First-principles data

crystal & space group & case & expt. & theory & remark & mean atomic volume [Å3/atom] \\
\hline
rock-salt PbSe & Fm-3m & -2.4% biaxial strain in the (001) plane & unstrained PbSe (Fm-3m): volume = 28.71 Å³/atom (diffraction) & PBEsol+SOC & - & 26.9 \\
fcc aluminium & - & (110) biaxial strain, ε = +0.5% & unstrained Al (Fm-3m): volume = 16.60 Å³/atom (diffraction) & RPBE & doubtful: the k-mesh, or the interpolation on it, may be too coarse & 16.7 \\
antifluorite dimagnesium silicide & - & - & volume = 21.34 Å³/atom (diffraction) & DFT (PBEsol) & - & 21.0 \\
CsCl-type SbIn & - & - & SbIn (F-43m): volume = 34.12 Å³/atom (diffraction) & SevenNet-0 (machine-learned potential) & - & 27.2 \\
Sr$_{3}$SnTe$_{4}$ & Pm$\bar{3}$m & - & - & DFT (PBEsol) & - & 35.1 \\
zinc-blende gallium(III) arsenide & F$\bar{4}$3m & P = 6 GPa & GaAs (F-43m) at ambient pressure: volume = 22.59 Å³/atom (diffraction) & PET-OMat-S+D3(BJ) (machine-learned potential) & - & 21.3 \\
ordered Mg$_{0.5}$Zn$_{0.5}$O & R3m & (0001) biaxial strain, ε = +1.5% & - & PET-MAD-S 1.6 (machine-learned potential) & - & 12.0 \\
LaScO$_{3}$ (lanthanum scandium oxide) & P$\bar{6}$m2 & - & LaScO3 (Pnma): volume = 13.31 Å³/atom (diffraction) & DFT (PBEsol) & - & 18.3 \\
cubic boron nitride & - & uniaxial strain ε = +1.2% along [110] & unstrained BN (F-43m): volume = 5.91 Å³/atom (diffraction) & PET-OMat-S (machine-learned potential) & - & 6.0 \\
hcp zinc metal & - & P = 20 GPa & Zn (P63/mmc) at ambient pressure: volume = 15.21 Å³/atom (diffraction) & r2SCAN meta-GGA & - & 12.1 \\
Ti$_{2}$CSn MAX phase & - & uniaxial strain ε = +1% along [0001] & - & DFT-LDA & - & 14.4 \\
delafossite CuGaO2 & R-3m & -1% biaxial strain in the (0001) plane & unstrained CuGaO2 (R-3m): volume = 11.32 Å³/atom (diffraction) & DFT (PBEsol) & - & 10.8 \\
B2 CoAl & Pm-3m & - & - & DFT (PBE) & - & 11.7 \\
InPd2Sb & P-6m2 & - & - & optB88-vdW & - & 21.3 \\
GeC7 & P-43m & - & - & GFN1-xTB (tight binding) & - & 7.1 \\
GaAl2NP2 & P3m1 & - & - & WC & - & 17.1 \\
B2 TiRu & Pm-3m & +3% biaxial strain in the (110) plane & unstrained TiRu (Pm-3m): volume = 14.47 Å³/atom (diffraction) & PET-OMat-S (machine-learned potential) & - & 15.1 \\
4H-elemental silver & P6$_{3}$/mmc & starting from the P63/mmc structure & volume = 18.04 Å³/atom (diffraction) & r2SCAN meta-GGA & - & 17.3 \\
CaC$_{2}$ (calcium acetylide) & I4/mmm & (100) biaxial strain, ε = +1.6% & unstrained CaC2 (P-1): volume = 16.32 Å³/atom (diffraction) & r2SCAN meta-GGA & - & 16.4 \\
Cu2RhAg & P3m1 & - & - & DFT (PBE) & - & 14.1 \\
ZnTe (zinc telluride) & F$\bar{4}$3m & uniaxial strain ε = +2% along [111] & unstrained ZnTe (F-43m): volume = 28.08 Å³/atom (diffraction) & PET-OMAD-S+D3(BJ) (machine-learned potential) & - & 27.3 \\
CaSn & Cmcm & - & - & optB88-vdW & - & 30.9 \\
ZrCu & P4/nmm & - & - & EAM (force field) & - & 16.5 \\
hexagonal close-packed rhenium & - & - & volume = 14.71 Å³/atom (diffraction) & vdW-DF-C09 & - & 14.6 \\
α-KHF2 & I4/mcm & - & volume = 13.68 Å³/atom (diffraction) & revPBE & - & 15.3 \\
ordered Ge$_{0.5}$Si$_{0.5}$C & R3m & (0001) biaxial strain, ε = +1.6% & - & DFT (PBEsol) & - & 11.9 \\
β-Sn & I41/amd & +1.6% biaxial strain in the (001) plane & unstrained Sn (I41/amd): volume = 27.06 Å³/atom (298 K, diffraction) & PBE+D3(BJ) & - & 27.6 \\
2H-tin(IV) sulfide & P$\bar{3}$m1 & - & - & PBE+D3 & - & 23.6 \\
ordered ZnSe$_{0.25}$S$_{0.75}$ & P$\bar{4}$3m & - & - & DFT (PBEsol) & - & 20.0 \\
hcp scandium & - & uniaxial strain ε = -1.5% along [0001] & unstrained Sc (P63/mmc): volume = 25.00 Å³/atom (diffraction) & PET-OMAD-S (machine-learned potential) & - & 23.5 \\
Sc$_{2}$BiSb & P4/mmm & - & - & DFT-LDA & - & 24.5 \\
In2AlN3 & I-4m2 & - & - & PET-MAD-S 1.6 (machine-learned potential) & - & 13.7 \\